Simulation summary

HSE06@PBE predicts that the (0001) face of quartz (silica) [P3121, no. 152] (9.2 Å slab) has an ionization energy of 9.77 eV. Experiment gives SiO2 (amorphous) an ionisation energy of 9.4 eV.

rVV10 predicts that a two-dimensional crystal of MoSSe [P3m1, no. 156] (5 layers thick) (remark: doubtful) has a work function of 3.92 eV.

r2SCAN+D3(BJ) predicts that a two-dimensional crystal of WMoS2Se2 [Pm, no. 6] (2 layers thick) has a theoretical smallest direct gap of 1.679 eV. Experiment gives WMoS2Se2 (alloy, P63/mmc) an optical gap of 1.74 eV (nanostructure, UV-Vis absorbance).

rev-vdW-DF2 gives a two-dimensional crystal of SnBiSbTe4 [R3m, no. 160] (2 layers thick) (remark: doubtful) an ionization energy of 5.03 eV.

HSE06 predicts that a two-dimensional crystal of BiSbS2I2 [Pmc21, no. 26] (1-layer slab) has a theoretical smallest direct gap of 2.538 eV.

PBEsol gives a Ta substitutional on vanadium in intermetallic VRu2Fe [Fm-3m, no. 225] (Ta doping level: 12.5%) a density of states within about 0.4 eV of the Fermi level of 0.940 states/eV per atom, a spin polarisation near the Fermi level of -16.96 %, a net spin moment of the cell of 33.61 μB and a largest spin moment on one atom of 2.940 μB.

revTPSS predicts that Li2ZrSiO5 [P4/nmm, no. 129] has a hole mass (harmonic mean over directions) of 1.506 m_e.

revPBE predicts that the (11-20) surface of RhCo [P-6m2] (8.0 Å film) has a density of states within about 0.2 eV of the Fermi level of 1.340 states/eV per atom, a spin polarisation near the Fermi level of -34.30 % and a largest spin moment on one atom of 2.118 μB.

PBE+D3(BJ) predicts that a neutral interstitial O atom in BiSb3Se6 [Cm, no. 8] (30-site supercell) has a largest shift of a host atom of 0.523 Å.

r2SCAN gives the (110) intermetallic Fe3Ni2 surface [I4/mmm, no. 139] (7.1 Å slab) a density of states within about 0.2 eV of the Fermi level of 0.986 states/eV per atom, a spin polarisation near the Fermi level of -69.86 % and a largest spin moment on one atom of 3.166 μB.

PBE predicts that the (010) GST surface [Cm, no. 8] (12.2 Å slab) has a mean distance to the nearest neighbour of 2.802 Å, a distance between the film's outermost nuclei of 9.871 Å and a shortest distance between two atoms of 2.745 Å.

MACE-MPA-0 (machine-learned potential) gives Zr2NbMoC4 (zirconium niobium molybdenum carbide) [C2/m, no. 12] a lowest optical phonon at the zone centre (negative if imaginary) of 71.31 cm⁻¹.

PBEsol gives the (100) surface of PtNiGe2 [Pmn21] (5.4 Å film) a work function of 4.64 eV.

MACE-MPA-0 (machine-learned potential) gives a neutral Ga-on-As antisite defect in GaAlPAs [Pmm2, no. 25] (32-atom supercell, referenced to the pure elements) a formation energy of 1.72 eV.

PET-MAD-S 1.6 (machine-learned potential) gives the (010) intermetallic NbW3 surface [Cmmm, no. 65] (4.5 Å slab) a surface energy of 3.13 J/m².

rev-vdW-DF2 gives a neutral S vacancy defect (next to 3 V) in MoVS4 (molybdenum vanadium sulfide) [P-6m2, no. 187] (24-atom supercell, referenced to the pure elements) a formation energy of 1.87 eV.

PBEsol predicts that a neutral Se vacancy defect in calcium selenate [I41/a, no. 88] (24-site supercell) has a theoretical widest gap near the Fermi level of 1.355 eV and a theoretical gap between filled and empty levels of 0.137 eV.

PBE predicts that wurtzite MgO [P63mc] has a lattice constant a of 3.312 Å and a lattice constant c of 5.113 Å.

HSEsol gives a thin film exposing the (001) face of ytterbium telluride (thickness t ≈ 12 Å) a theoretical smallest direct gap of 1.032 eV.

PBE predicts that barium selenite [P21/m, no. 11] has a theoretical smallest direct gap of 3.776 eV.

MACE-MPA-0 (machine-learned potential) gives the (100) surface of HfO2 [P42/nmc] (7.2 Å film) a surface energy of 0.97 J/m².

PBEsol predicts that ordered Ga0.2Al0.8As [R3m, no. 160] has a lattice constant a of 4.021 Å and a lattice constant c of 49.23 Å.

r2SCAN predicts that a thin film exposing the (001) face of intermetallic NiFe (parent-cubic {311} orientation, thickness of about 8 Å, with replacement of the outermost iron by ruthenium) has a magnetic moment of 1.40 μB per atom.

PBE+SOC gives Bi substituting for Si (site 1 of 3) in SnSiGe2 [Pm] (1 in 6) a theoretical gap between filled and empty levels of 0.000 eV.